DFT results

crystal & space group & system & theory & remark & result & experiment \\
\hline
Al$_{2}$MgS$_{2}$Se$_{2}$ & R$\bar{3}$m, rhombohedral & -2.4% biaxial strain in the (0001) plane, other dimensions held & SCAN & - & mean electron mass 0.42 m_e & - \\
Ba3Sn2As4 & P21/c & - & DFT (LDA) & - & volume 31.5 Å³/atom & volume = 32.65 Å³/atom (diffraction) \\
Ge$_{3}$C$_{2}$ & Cm, monoclinic & -0.75% biaxial strain in the (001) plane & GFN1-xTB (tight binding) & doubtful: it relaxed to a cell whose proportions differ from the given one's by over 8% & volume 14.5 Å³/atom & - \\
NiRuSi$_{4}$ & R$\bar{3}$m, rhombohedral & at 12 GPa & DFT-PBEsol & - & lattice constant a 3.776 Å; lattice constant c 19.12 Å; density 5.740 g/cm³; mean distance to the nearest neighbour 2.303 Å; shortest distance from Ru to its first shell of neighbours 2.363 Å; longest distance from Ru to its first shell of neighbours 2.411 Å & - \\